{"compound": "TaNb5C3Se6", "space_group": "Cm", "method": "r2SCAN+D3(BJ)", "E_f [eV/atom]": -0.93}
{"compound": "Co7Ga3", "space_group": "C2/m", "method": "SevenNet-l3i5 (machine-learned potential)", "E_f [eV/atom]": -0.13}
{"compound": "ordered Cs2SeTe1.5S0.5", "space_group": "P1", "method": "GGA-PBEsol", "E_f [eV/atom]": -0.76}
{"compound": "PbSn3Te2Se2", "space_group": "Cmmm", "method": "DFT-LDA", "E_f [eV/atom]": -0.33}
{"compound": "SnHgMg2S3Te", "space_group": "Imm2", "method": "GGA-PBEsol", "E_f [eV/atom]": -0.71}
{"compound": "WIr2Al", "space_group": "P4/mmm", "method": "HSE06 hybrid DFT", "remark": "doubtful: it includes the strain energy of another functional's geometry", "E_f [eV/atom]": -0.74}
{"compound": "AuAg4In", "space_group": "C2/m", "method": "GGA-PBEsol", "E_f [eV/atom]": -0.08}
{"compound": "Au2CuSn3", "space_group": "Cmcm", "method": "OFR2", "remark": "doubtful: it includes the strain energy of another functional's geometry", "E_f [eV/atom]": -0.10}
{"compound": "CuSn4", "space_group": "P4/nbm", "method": "MS0", "remark": "doubtful: it includes the strain energy of another functional's geometry", "E_f [eV/atom]": 0.00}
{"compound": "Cs2PbCd2Se4", "space_group": "C2/m", "method": "PET-OMAD-S+D3(BJ) (machine-learned potential)", "E_f [eV/atom]": -0.82}
{"compound": "YSc5Ni2Zn4", "space_group": "C2/m", "method": "MACE-MPA-0 (machine-learned potential)", "E_f [eV/atom]": -0.39}
{"compound": "Ag2CdSnS2Se2", "space_group": "Fmm2", "method": "DFT-LDA", "remark": "doubtful: it includes the strain energy of another functional's geometry", "E_f [eV/atom]": -0.31}
{"compound": "HfW2RuO8", "space_group": "Cmm2", "method": "OFR2", "remark": "doubtful: it includes the strain energy of another functional's geometry", "E_f [eV/atom]": -2.18}
{"compound": "Nb2MoSe4Te2", "space_group": "P3m1", "method": "MS-PBEl", "remark": "doubtful: it includes the strain energy of another functional's geometry", "E_f [eV/atom]": -0.62}
{"compound": "AlInGa4SeS5", "space_group": "Cm", "method": "PBEsol+D3(BJ)", "remark": "doubtful: it includes the strain energy of another functional's geometry", "E_f [eV/atom]": -0.67}
{"compound": "Mg5Zr4", "space_group": "I4/mmm", "method": "r2SCAN meta-GGA", "E_f [eV/atom]": 0.01}
{"compound": "Hf3PTe3", "space_group": "P21/m", "method": "SevenNet-0 (machine-learned potential)", "E_f [eV/atom]": -1.02}
{"compound": "Cu3SbSe4", "space_group": "I-42m", "method": "HSE06 hybrid DFT", "remark": "doubtful: it includes the strain energy of another functional's geometry", "E_f [eV/atom]": -0.26, "experimental value": "formation enthalpy = -178 kJ/mol, or -0.231 eV per atom (at 298 K, by electromotive force measurements)"}
{"compound": "CuAg3Si2Se6", "space_group": "P1", "method": "PET-OMat-S (machine-learned potential)", "E_f [eV/atom]": -0.24}
{"compound": "Al6P5Sb", "space_group": "P3m1", "method": "HSE06 hybrid DFT", "E_f [eV/atom]": -0.60}
{"compound": "LaScTiIr2", "space_group": "I-4m2", "method": "TM", "remark": "doubtful: it includes the strain energy of another functional's geometry", "E_f [eV/atom]": -0.63}
{"compound": "Y2RhGa3", "space_group": "P6_3/mmc", "method": "r2SCAN meta-GGA", "E_f [eV/atom]": -0.81}
{"compound": "Sn4Bi2P", "space_group": "R-3m", "method": "vdW-DF-cx", "E_f [eV/atom]": 0.01}
{"compound": "ordered Mg0.4Cd0.1Hg0.5Te", "space_group": "C2", "method": "GGA-PBEsol", "E_f [eV/atom]": -0.43}
{"compound": "ordered Y3Au2Al0.5Ga0.5", "space_group": "I4/mmm", "method": "r2SCAN meta-GGA", "E_f [eV/atom]": -0.81}
{"compound": "Sn2GeCl8", "space_group": "P2_1/c", "method": "r2SCAN+rVV10", "E_f [eV/atom]": -1.07}
{"compound": "Na2LaSbS4", "space_group": "P2/m", "method": "r2SCAN meta-GGA", "E_f [eV/atom]": -1.45}
{"compound": "ordered Ba0.2Ca0.8Te", "space_group": "C2/m", "method": "PET-OMat-S (machine-learned potential)", "E_f [eV/atom]": -1.66}
{"compound": "Ge2Si", "space_group": "C2", "method": "SG4", "remark": "doubtful: it includes the strain energy of another functional's geometry", "E_f [eV/atom]": 0.10}
{"compound": "BaSe2S", "space_group": "P-421m", "method": "r2SCAN meta-GGA", "E_f [eV/atom]": -1.22}
{"compound": "CrFePd6", "space_group": "P4/mmm", "method": "GGA-PBEsol", "E_f [eV/atom]": -0.06}
{"compound": "ordered Si0.125Ge0.875N2", "space_group": "R-3", "method": "PET-OMat-S (machine-learned potential)", "E_f [eV/atom]": 0.12}